First-principles data

According to rev-vdW-DF2, GaB3N4 (space group Imm2) (at 3 GPa) has an electron effective mass of 0.45 electron masses. At the DFT (PBEsol) level, FeCoB2 (space group Pmn21) ((001) in-plane biaxial strain of +1%) shows a lattice constant a of 3.017 Å, a lattice constant b of 5.294 Å, a lattice constant c of 3.900 Å, a density of 7.271 g/cm³, a mean distance to the nearest neighbour of 1.955 Å and a shortest distance from B to its first shell of neighbours of 1.821 Å. According to DFT (PBEsol), PtNiGeSi (space group Pmn21) has a lattice constant a of 3.551 Å, a lattice constant b of 5.426 Å, a lattice constant c of 5.861 Å, a density of 10.43 g/cm³, a mean distance to the nearest neighbour of 2.367 Å and a shortest distance from Si to its first shell of neighbours of 2.330 Å. According to WC, β-quartz germanium(IV) oxide (remark: doubtful) has a hole mass (harmonic mean over directions) of 3.785 m_e. At the DFT (PBEsol) level, TiZr2TaSe8 (space group C2/m) ((100) in-plane biaxial strain of -1.5%) (remark: doubtful: the average over energy may be far from the value at the Fermi level itself, and can even change the other way) shows a density of states within about 0.4 eV of the Fermi level of 0.360 states/eV per atom. According to DFT (LDA), CuN2 (space group Cmcm) (pressure: 20 GPa) has a density of states within about 0.2 eV of the Fermi level of 0.441 states/eV per atom. At the DFT (LDA) level, B2 AlPt (space group Pm-3m) shows a volume of 14.1 Å³ per atom. According to PW91, PbMgSSe (space group R3m) (at 2 GPa) has a volume of 26.8 Å³ per atom. According to DFT (PBEsol), CaTi2S4 (space group Fd-3m) has a largest spin moment on one atom of 0.623 μB and an energy relative to the P2/m structure of 209.2 meV/atom. According to DFT (r2SCAN), wurtzite aluminium nitride has a lattice constant a of 3.107 Å, a lattice constant c of 4.979 Å, a density of 3.271 g/cm³, a mean distance to the nearest neighbour of 1.888 Å, a shortest distance from N to its first shell of neighbours of 1.888 Å and a longest distance from N to its first shell of neighbours of 1.900 Å. Measurements on it find a = 3.11, c = 4.98 Å (bulk) and a density of 3.26 g/cm³ (wurtzite, 300 K). According to DFT (PBEsol), Mg5ZnO6 (space group Cmmm) ((001) in-plane biaxial strain of -0.5%) has a lattice constant a of 4.200 Å, a lattice constant b of 12.60 Å, a lattice constant c of 4.236 Å, a density of 4.190 g/cm³, a mean distance to the nearest neighbour of 2.091 Å and a shortest distance from Zn to its first shell of neighbours of 2.100 Å. According to HSEsol, ordered Sn2.25Si0.75O4 (space group C222) has a theoretical band gap of 1.91 eV. According to DFT (PBE), MnTe (manganese monotelluride) (space group Fm-3m) has an elastic Debye temperature of 241.9 K. Measurements on MnTe (P63/mmc) find a Debye temperature of 166 K (calorimetric, from heat capacity at 80 to 100 K). According to DFT (PBEsol), TaBGe2 (space group R3m) has a formation energy of 0.14 eV per atom. According to DFT (PBEsol), cubic AlPt3 has a density of states within about 0.4 eV of the Fermi level of 0.582 states/eV per atom. At the DFT (PBE) level, ordered ZrMoSe1.5Te2.5 (space group P3m1) shows a theoretical band gap of 0.00 eV. At the DFT (PBE) level, a sheet of InSbSeTe2 (remark: doubtful) shows an ionization energy of 5.43 eV. According to DFT (PBEsol), ordered In0.125Ga0.5Al0.375N (space group Cm) (remark: doubtful: it includes the strain energy of another functional's geometry) has a formation energy of -0.97 eV per atom. According to DFT (PBE), LaYO3 (lanthanum yttriate) (space group P3m1) ((11-20) in-plane biaxial strain of -2.4%) has an energy relative to the unstrained cell of 8.704 meV/atom and a mean in-plane stress, positive in tension of -3.769 GPa. According to DFT (PBEsol), Be2C (space group Fm-3m) (-0.75% uniaxial strain along [111]) has a volume of 6.7 Å³ per atom. Experimentally, unstrained Be2C (Fm-3m) has a volume of 6.77 Å³/atom (diffraction). At the DFT (r2SCAN) level, V2TaCrC4 (space group C2/m) (on the lattice of V2TaMoC4) shows a magnetic moment of 0.17 μB per atom. According to DFT (PBEsol), MnCoSb4 (space group P2/m) (under uniaxial strain of +2% in the [100] direction, other dimensions fixed) has a density of states within about 0.2 eV of the Fermi level of 0.487 states/eV per atom, a spin polarisation near the Fermi level of -37.05 %, a largest spin moment on one atom of 2.159 μB, an energy relative to the unstrained cell of 4.139 meV/atom and a uniaxial stress, positive in tension of 3.412 GPa. At the DFT (PBEsol) level, YScInN3 (space group P3m1) shows a static dielectric constant of 45.7. According to DFT (LDA), Pb2TiTaO6 (space group P4/mmm) (under uniaxial strain of +1.6% in the [110] direction, other dimensions fixed) (remark: doubtful) has a magnetic moment of 0.00 μB per atom.